Task: estimate the r2SCAN meta-GGA result for Oᵢ (q = 0) in rhombohedral double perovskite Ba₂BiTaO₆ (40-atom host supercell).
Answer: calculated largest gap near E_F 3.100 eV and calculated E_gap (HOMO-LUMO) 3.100 eV
In the lab, Ba2BiTaO6 (R-3) shows a band gap of 3.2 eV (film, 40 nm, optical absorption).

Q: What does TASK give for Si_Au (q = 0) in orthorhombic Y₂Ir₃AuSi₄ in No. 21 (40-atom host supercell)?
A: The density of states within about 0.4 eV of the Fermi energy is 0.428 states/eV per atom.

Task: estimate the TPSS result for a sheet of ordered In₀.₅Ga₀.₅S₀.₇₅Se₀.₂₅ (remark: doubtful).
Answer: EA 4.24 eV

Task: estimate the r2SCAN meta-GGA result for Ni_Al (q = 0) (next to 6 Al, 4 Cu and 4 Ni) in tetragonal CoNi₂CuAl₄ in No. 99 (32-atom supercell, referenced to the pure elements).
Answer: E_f 0.83 eV